DFT results

Compound & Space group & System & Method & Volume per atom [Å³/atom] & experimental value \\
\hline
Co₃ZnC & Pm-3m & - & DFT (PBE) & 10 & - \\
NiCuIn & P3m1 & - & PET-OMat-S (machine-learned potential) & 15 & - \\
MgMnF₄ & Cmmm & - & PET-OMat-S (machine-learned potential) & 13 & - \\
Ti2SeS & Imm2 & -0.75% biaxial strain in the (100) plane & GFN1-xTB (tight binding) & 17 & - \\
Ta₂NbSi₆ & C222 & -1% isotropic strain within the (001) plane & DFT (PBEsol) & 14 & - \\
Rb₂CdSe₂O₆ & R-3m & - & revTPSS & 18 & volume 17.07 Å³/atom (298 K, diffraction) \\
CoPd₃Si₄ & Pm & - & PET-MAD-S 1.6 (machine-learned potential) & 14 & - \\
KRbGe₂O₃ & R-3m & - & DFT (LDA) & 18 & - \\